Computed values

Measurements on unstrained SiC (P3m1) find a volume of 10.35 Å³/atom (diffraction).
Q: What does Tersoff (force field) give for 33R-SiC [R3m] (-0.5% uniaxial strain along [1-100])?
A: The volume is 10.3 Å³ per atom.

In the lab, Al2SiO5 (sillimanite, Pnma) shows a formation enthalpy of -2589.1 kJ/mol, or -3.3543 eV/atom (298 K).
Q: What does PBEsol give for Al2SiO5 [C2/c] (remark: doubtful: it includes the strain energy of another functional's geometry)?
A: The energy of formation is -3.00 eV per atom.

Task: estimate the PBE result for TiNbAlC [P-3m1] (+0.75% biaxial strain in the (0001) plane).
Answer: density of states within about 0.2 eV of the Fermi level 0.321 states/eV per atom, energy relative to the unstrained cell 1.650 meV/atom and mean in-plane stress, positive in tension 2.530 GPa

Q: What does r2SCAN+rVV10 give for ZrTe2 [P-3m1] (at 3 GPa)?
A: The volume is 28.5 Å³ per atom.

Q: What does LDA give for Hf2Pb3C3Sn2 [R3m]?
A: The energy of formation is 0.97 eV per atom.

Q: What does PBEsol+U give for ScCu3In2O6 [C2/m] (+1% uniaxial strain along [010])?
A: The mean electron mass is 0.49 electron masses.

Task: estimate the PET-OMAD-S (machine-learned potential) result for Ti3MoN2 [Imm2] (+1.5% uniaxial strain along [010]).
Answer: volume 12.1 Å³ per atom

Experiment gives unstrained HfS2 (P-3m1) a band gap of 1.9 eV.
Q: What does HSE06 give for HfS2 [P-3m1] (on the lattice of HfSe2)?
A: The theoretical band gap is 2.13 eV.